First-principles data

Task: estimate the r2SCAN meta-GGA result for PdNiSi2 (space group P4mm).
Answer: formation energy per atom -0.4 eV/atom

Task: estimate the PW91 result for Cs4NbPtF12 (space group P-3m1) (remark: doubtful: it includes the strain energy of another functional's geometry).
Answer: formation energy per atom -2.8 eV/atom

Q: What does DFT (PBEsol) give for ZrNbCN (space group R3m)?
A: The formation energy per atom is -1.2 eV/atom.

Q: What does DFT (PBEsol) give for Cd3ZnF8 (space group Cmmm)?
A: The formation energy per atom is -2.2 eV/atom.

Q: What does WC give for CaSnZr2O6 (space group Pmm2) (remark: doubtful: it relaxed to a cell whose proportions differ from the given one's by over 8%)?
A: The formation energy per atom is -3.1 eV/atom.

Task: estimate the r2SCAN+D3(BJ)-ATM result for TiPtS2Se2 (space group P2/m).
Answer: formation energy per atom -0.9 eV/atom

Q: What does r2SCAN+SOC give for TiWRu2 (space group P4/mmm) (remark: doubtful: it includes the strain energy of another functional's geometry)?
A: The formation energy per atom is -0.3 eV/atom.

Task: estimate the DFT (PBE) result for Ir2NiCoAl8 (space group C222).
Answer: formation energy per atom -0.5 eV/atom

Task: estimate the r2SCAN meta-GGA result for InGaAl2N4 (space group Aem2).
Answer: formation energy per atom -0.9 eV/atom

Task: estimate the DFT (PBE) result for SnSiO4 (space group P2) (remark: doubtful: it includes the strain energy of another functional's geometry).
Answer: formation energy per atom -2.0 eV/atom

Q: What does DFT (PBE) give for tungsten trisulfide (space group P6/mmm) (remark: doubtful: it includes the strain energy of another functional's geometry)?
A: The formation energy per atom is -0.1 eV/atom.

Task: estimate the DFT-LDA result for ε-molybdenum(VI) oxide (remark: doubtful: it includes the strain energy of another functional's geometry).
Answer: formation energy per atom -2.2 eV/atom
Experiment gives MoO3 (molybdite, Pnma) a formation enthalpy of -745.2 kJ/mol (298 K).

Task: estimate the r2SCAN meta-GGA result for silver indium telluride (space group P-4m2).
Answer: formation energy per atom -0.4 eV/atom
In the lab, AgInTe2 (I-42d) shows a formation enthalpy of -115 kJ/mol (at 298 K, by electromotive force measurements).

Task: estimate the DFT (PBE) result for Ta5C2N3 (space group R-3m).
Answer: formation energy per atom -0.8 eV/atom

Task: estimate the DFT (PBEsol) result for BNbO4 (space group I41/amd).
Answer: formation energy per atom -2.7 eV/atom

Q: What does DFT (PBE) give for Pt2Pd2GeSi3 (space group Pm) (remark: doubtful: it includes the strain energy of another functional's geometry)?
A: The formation energy per atom is -0.5 eV/atom.

Q: What does DFT (PBE) give for Ta3TiC4 (space group Pm-3m)?
A: The formation energy per atom is -0.8 eV/atom.

Q: What does DFT-LDA give for Cd3F2Br4 (space group I4/mmm)?
A: The formation energy per atom is -1.3 eV/atom.

Q: What does r2SCAN meta-GGA give for ScTaAlAs (space group Pmmn)?
A: The formation energy per atom is -0.4 eV/atom.

Task: estimate the rev-vdW-DF2 result for PbGeO2 (space group P4/nmm).
Answer: formation energy per atom -1.2 eV/atom

Q: What does AM05 give for Ti3C2Si (space group P63/mmc) (remark: doubtful: it includes the strain energy of another functional's geometry)?
A: The formation energy per atom is -0.9 eV/atom.

Q: What does vdW-DF2 give for PtNiGeSi (space group Pmn21) (remark: doubtful: it includes the strain energy of another functional's geometry)?
A: The formation energy per atom is -0.1 eV/atom.

Task: estimate the DFT (PBEsol) result for InGaN2 (space group P-4m2).
Answer: formation energy per atom -0.2 eV/atom

Task: estimate the DFT (PBEsol) result for HfRuWN3 (space group I4mm).
Answer: formation energy per atom -0.5 eV/atom

Q: What does DFT (PBEsol) give for Nb3C2 (space group P63/mmc)?
A: The formation energy per atom is -0.4 eV/atom.

Q: What does PBE+U give for GdMn2Co9Ni (space group Imm2)?
A: The formation energy per atom is 0.0 eV/atom.

Q: What does PBE+D3(BJ) give for a 2D form of boron arsenide?
A: The formation energy per atom is 0.6 eV/atom.

Q: What does SevenNet-0 (machine-learned potential) give for Li3LaPAs (space group P3m1)?
A: The formation energy per atom is -1.0 eV/atom.

Q: What does DFT (PBEsol) give for BaAl2ZrO6 (space group P21/m)?
A: The formation energy per atom is -2.9 eV/atom.

Task: estimate the SevenNet-0 (machine-learned potential) result for LuTbCr4 (space group F-43m).
Answer: formation energy per atom 0.1 eV/atom

Q: What does revPBE give for HfSi2CGe2 (space group P3m1)?
A: The formation energy per atom is 0.0 eV/atom.

Task: estimate the PET-OMat-S (machine-learned potential) result for Pt7Li (space group Fm-3m).
Answer: formation energy per atom -0.3 eV/atom